First-principles data

formula & space group & system & method & remark & result & observed \\
\hline
TaNb$_2$Co$_3$ & P4/mmm, tetragonal & FM state & DFT-r2SCAN & doubtful: it includes the strain energy of another functional's geometry & formation energy -0.14 eV atom⁻¹ & - \\
Au2NiSn & F-43m & - & DFT-PBEsol & - & theoretical electronic band gap 0.00 eV & - \\
L12 PdAu3 & Pm-3m & +1.5% uniaxial strain along [001] & DFT-PBEsol & - & volume per atom 16.4 Å^3/atom & - \\
LiVS$_2$ & C2/m, monoclinic & - & DFT-r2SCAN & - & volume per atom 15.8 Å^3/atom & LiVS2 (P-3m1): volume = 15.19 Å³/atom (diffraction) \\